DFT (r2SCAN) gives Ga2Te5 (I4/m) (-1.2% uniaxial strain along [001]) a lowest zone-centre optic mode frequency (negative when imaginary) of 66.42 cm^-1, an orientationally averaged electronic relative permittivity ε<sub>r</sub>,∞ of 12.11 and a mean long-wavelength refractive index of 3.481.
r²SCAN+D3(BJ) predicts that Te<sub>2</sub>Ti (#166) has a lowest zone-centre optic mode frequency (negative when imaginary) of 99.51 cm^-1.
PET-OMat-S (machine-learned potential) gives CrHf<sub>2</sub>N (#166) a lowest zone-centre optic mode frequency (negative when imaginary) of 94.15 cm^-1.
DFT (r2SCAN) predicts that AlBa<sub>2</sub>Zn<sub>2</sub> (#71) (with the lattice vectors of Sr<sub>2</sub>Zn<sub>2</sub>Al) has a lowest zone-centre optic mode frequency (negative when imaginary) of 62.32 cm^-1.
DFT (r2SCAN) gives CGeSiSn (#156) a lowest zone-centre optic mode frequency (negative when imaginary) of 83.67 cm^-1.
Experiment gives unstrained GeO2 (P42/mnm) an electronic permittivity of 4.1 (in the basal plane). Experiment gives unstrained GeO2 (amorphous) a refractive index of 1.607 (at 589 nm). DFT (r2SCAN) gives α-cristobalite GeO<sub>2</sub> (#92) (under biaxial strain of -0.5% in the (100) plane) a lowest zone-centre optic mode frequency (negative when imaginary) of 71.90 cm^-1, an orientationally averaged electronic relative permittivity ε<sub>r</sub>,∞ of 2.791 and a mean long-wavelength refractive index of 1.671.
PET-OMat-S (machine-learned potential) predicts that Y3IrCu2Al3 (P-62m) has a lowest zone-centre optic mode frequency (negative when imaginary) of 93.57 cm^-1.
DFT (LDA) predicts that BaPtTe (P-6m2) has a lowest zone-centre optic mode frequency (negative when imaginary) of 38.50 cm^-1.